Simulation summary

Mg5Ni (space group P4/mmm) was studied in r2SCAN, where its computed band gap equals 0.00 eV.

BaCaScNbO6 (space group F-43m) was studied in MACE-MPA-0 (machine-learned potential), where its volume equals 13.9 Å³/atom.

Within optB86b-vdW, Sr2Ni2GaGe (space group P4mm) is found to have an energy of formation of -0.45 eV/atom.

the Ta-Au-Al compound Ta2AuAl (space group P4/mmm) was studied in r2SCAN, where its energy of formation equals -0.20 eV/atom.

lanthanum zirconium oxide (La2Zr2O7) (space group C2/m) was studied in r2SCAN, where its mean distance from the La site to its 6 nearest neighbours equals 2.424 Å.

In the lab, unstrained LaH2 (Fm-3m) shows a resistivity of 30 μΩ cm (295 K). Within PBEsol, fluorite-type LaH2 (+3% biaxial strain in the (110) plane) is found to have a phonon-limited resistivity at 300 K of 17.8 μΩ cm.

Sc2RuIr (space group P4/mmm) (on the lattice of Sc2RuNi) was studied in LDA (VWN) (remark: doubtful), where its density of states within about 0.2 eV of the Fermi level equals 0.390 states/eV per atom.

Within PET-OMat-S (machine-learned potential), the Sc-La compound ScLa2 (space group I4/mmm) is found to have a volume of 33.0 Å³/atom.

Within N12, RhTeS2 (space group C2/m) is found to have a transverse speed of sound in a polycrystal of 1.562 km/s and an elastic Debye temperature of 193.1 K.

Within r2SCAN, Sr6Bi3IBr2 (space group C2/m) (+1.5% biaxial strain in the (001) plane) is found to have a lowest optical phonon at the zone centre (negative if imaginary) of 21.81 cm⁻¹.

Within PET-OMAD-S (machine-learned potential), Zn2SnSiAs4 (space group I-42m) (-1.6% biaxial strain in the (001) plane) is found to have a lowest optical phonon at the zone centre (negative if imaginary) of 64.44 cm⁻¹.

Within HSE06, RuCuP (space group F-43m) is found to have a computed band gap of 0.00 eV.

In3Al3NP5 (space group P3m1) (+1.5% uniaxial strain along [1-100], other dimensions held) was studied in HSE06, where its computed smallest direct gap equals 0.268 eV, its energy relative to the unstrained cell equals 2.314 meV/atom and its uniaxial stress, positive in tension equals 2.264 GPa.

Within r2SCAN, InAl3P2As2 (space group Cmm2) (on the lattice of InAl3P2Sb2) is found to have a computed smallest direct gap of 1.417 eV.

Within PET-OMAD-S (machine-learned potential), WSi5C6 (space group P3m1) is found to have a lowest optical phonon at the zone centre (negative if imaginary) of 63.75 cm⁻¹.

MgZn2SSe2 (space group Cmc2_1) was studied in HSE06, where its computed smallest direct gap equals 3.152 eV.

Ti4MoCu3 (space group P4/mmm) (on the lattice of Ti4MoRu3) was studied in HSE06, where its density of states within about 0.2 eV of the Fermi level equals 0.603 states/eV per atom, its spin polarisation near the Fermi level equals 7.41 % and its largest spin moment on one atom equals 0.917 μB.

Experimentally, CuS (P63/mmc) has a volume of 16.82 Å³/atom (55 K, diffraction). copper sulfide (CuS) (space group Fm-3m) was studied in PBEsol, where its volume equals 13.9 Å³/atom.

Within r2SCAN, Si3Ge2Sn (space group I-4m2) (remark: without LO-TO splitting) is found to have a top optical phonon of 461 cm-1.

Within HSE06, tantalum vanadium nitride (TaVN2) (space group Pmma) is found to have a density of states within about 0.2 eV of the Fermi level of 0.211 states/eV per atom.

Zn6S5Se (space group C2/m) was studied in LDA (remark: doubtful: it includes the strain energy of another functional's geometry), where its energy of formation equals -0.57 eV/atom.

Within HSE06, Au4Cu (space group I4/mmm) is found to have an energy of formation of -0.04 eV/atom.

Within PET-MAD-S 1.6 (machine-learned potential), In3Al2P3As2 (space group Imm2) (+1% biaxial strain in the (001) plane) (remark: without LO-TO splitting) is found to have a top optical phonon of 416 cm-1.

Within r2SCAN, Pt4I3Br5 (space group P1) is found to have a static permittivity of 7.1.